orthorhombic At$_2$Pb (Cmc2$_1$, No. 36) by r²SCAN+rVV10 -> average volume per atom 44.6 Å³/atom
rhombohedral tellurium disulfide (R$\bar{3}$m, No. 166), -2% (0001) biaxial strain by HSE06+D3 -> average volume per atom 24.5 Å³/atom
monoclinic zirconium triselenide (P2$_1$/m, No. 11), +1.5% (001) biaxial strain by rVV10 -> average volume per atom 25.3 Å³/atom [observed: unstrained ZrSe3 (P21/m): volume = 23.74 Å³/atom (diffraction)]
tetragonal Ag$_2$GeHgTe$_4$ (I$\bar{4}$2m, No. 121) by PET-OMAD-S (machine-learned potential) -> average volume per atom 31.5 Å³/atom
tetragonal Al$_2$GaZn$_2$ (I4/mmm, No. 139) by HISS -> average volume per atom 17.9 Å³/atom
orthorhombic BeSeTeZn (Pmm2, No. 25), [001] axis strained uniaxially by +3.6% by PET-MAD-S 1.6 (machine-learned potential) -> average volume per atom 22.9 Å³/atom
CdZnGe2Bi4 (I-4) by optPBE-vdW -> average volume per atom 35.0 Å³/atom
tetragonal BiSe$_4$Ta (I4$_1$/a, No. 88) by PBEsol -> average volume per atom 26.8 Å³/atom
GePb4C (Cm) by mBEEF -> average volume per atom 29.6 Å³/atom
Bi2Ti4O11 (C2/m), -2% biaxial strain in the (001) plane by HSE06 -> average volume per atom 11.9 Å³/atom [observed: unstrained Bi2Ti4O11 (C2/m): volume = 12.24 Å³/atom (diffraction)]
orthorhombic AgAuCuNbTe$_4$ (P222, No. 16) by PBEsol -> average volume per atom 28.5 Å³/atom
tetragonal MoPdV$_2$ (P4/nmm, No. 129) by r²SCAN-L -> average volume per atom 14.5 Å³/atom
tetragonal ordered Ta$_{0.75}$Nb$_{0.25}$Cr$_2$ (P$\bar{4}$m2, No. 115) by PBEsol -> average volume per atom 13.5 Å³/atom
trigonal CdNa$_2$S$_2$ (P3m1, No. 156) by MS2 -> average volume per atom 22.1 Å³/atom
rhombohedral Al$_2$GaN$_4$Sc (R3m, No. 160), +1.5% (0001) biaxial strain by LDA -> average volume per atom 11.6 Å³/atom
monoclinic elemental silicon (P2$_1$/m, No. 11) by PET-OMAD-S (machine-learned potential) -> average volume per atom 20.6 Å³/atom [observed: Si (Fd-3m): volume = 20.02 Å³/atom (diffraction)]
GaAl2P3 (Immm) by GFN1-xTB (tight binding) -> average volume per atom 17.7 Å³/atom
triclinic As$_3$GeHg$_2$PSn (P1, No. 1) by HSE06 -> average volume per atom 26.1 Å³/atom
Sc4Se3S (Pm-3m) by PBEsol -> average volume per atom 19.0 Å³/atom
tetragonal BaMgO$_2$ (P4/mmm, No. 123) by r2SCAN -> average volume per atom 16.7 Å³/atom
rutile SnO2 (P42/mnm), -2% biaxial strain in the (110) plane by mBEEF -> average volume per atom 11.8 Å³/atom [observed: unstrained SnO2 (P42/mnm): volume = 11.92 Å³/atom (diffraction)]
rhombohedral Hg$_3$STe$_3$Zn (R3m, No. 160) by HSE06 -> average volume per atom 31.1 Å³/atom
hexagonal argentous fluoride (P6$_3$/mmc, No. 194), +2.4% (0001) biaxial strain by HSE06 (remark: doubtful: it relaxed to a cell whose proportions differ from the given one's by over 8%) -> average volume per atom 15.5 Å³/atom [observed: unstrained AgF (Fm-3m): volume = 14.89 Å³/atom (diffraction)]
rhombohedral ordered GaTe$_{0.5}$Se$_{0.5}$ (R3m, No. 160) by LDA -> average volume per atom 26.2 Å³/atom